Calculated properties

formula & symmetry & case & theory & remark & result & observed \\
\hline
InGaSe2 & R3m & - & MACE-MPA-0+D3(BJ) (machine-learned potential) & - & average volume per atom 27.1 Å³ per atom & - \\
zinc-blende cadmium selenide & F$\bar{4}$3m, no. 216 & - & r²SCAN & - & average volume per atom 28.8 Å³ per atom & CdSe (P63mc): volume 28.05 Å³/atom (diffraction) \\
trigonal calcium zirconate & P3m1, no. 156 & - & DFT-LDA & - & lowest zone-centre optic mode frequency (negative when imaginary) 172.9 cm-1; relative permittivity ε$_{r}$ (electronic contribution, averaged over directions) 4.671; n$_{avg}$ (long-wavelength limit, mean over directions) 2.161; birefringence (n$_{e}$ − n$_{o}$) -0.067 & CaZrO3 (orthorhombic perovskite, Pnma): refractive index 2.05 (at 589 nm, least principal value) \\
cubic BYNO(110) & Fm$\bar{3}$m, no. 225 & 8.9 Å film & HSE06@PBE & - & electron affinity (EA) 2.67 eV & - \\
cubic ordered Hf$_{0.75}$Ti$_{0.25}$N & Pm$\bar{3}$m, no. 221 & - & SCAN & - & DOS near E$_{F}$ (about ±0.4 eV) 0.349 states/eV per atom & - \\
monoclinic In$_{3}$Ga$_{3}$P$_{5}$As & Cm, no. 8 & - & r²SCAN & doubtful: it includes the strain energy of another functional's geometry & enthalpy of formation -0.41 eV/atom & - \\
trigonal Mo$_{4}$S$_{5}$SeTe$_{2}$ & P3m1, no. 156 & point defect V$_\text{Mo}$ (q = 0) (site 4 of 4), 36-atom cell, from the pure elements & rev-vdW-DF2 & - & defect formation enthalpy ΔH$_{f}$ 5.37 eV & - \\
hexagonal Na3Sb & P63/mmc & (0001) surface, 14.3 Å film & GGA-PBE & - & surface energy γ 0.26 J/m² & - \\
trigonal ordered Ga$_{0.5}$Al$_{0.5}$N & P3m1, no. 156 & point defect Li$_\text{i}$ (q = 0), 36-atom cell, from the pure elements & GGA-PBE & - & defect formation enthalpy ΔH$_{f}$ 2.94 eV & - \\
monoclinic ordered MgI$_{1.25}$Br$_{0.75}$ & Cm, no. 8 & - & DFT-LDA & doubtful: it includes the strain energy of another functional's geometry & enthalpy of formation -1.56 eV/atom & - \\
trigonal Ge$_{2}$SbGaTe$_{5}$ & P3m1, no. 156 & - & rev-vdW-DF2 & - & DOS near E$_{F}$ (about ±0.4 eV) 0.345 states/eV per atom & - \\
monoclinic ScInGe$_{2}$O$_{7}$ & C2, no. 5 & - & GGA-PBEsol & - & harmonic average of the effective mass of holes over crystal directions 1.506 m0; highest zone-center phonon frequency of the computed cell 958.5 cm-1 & - \\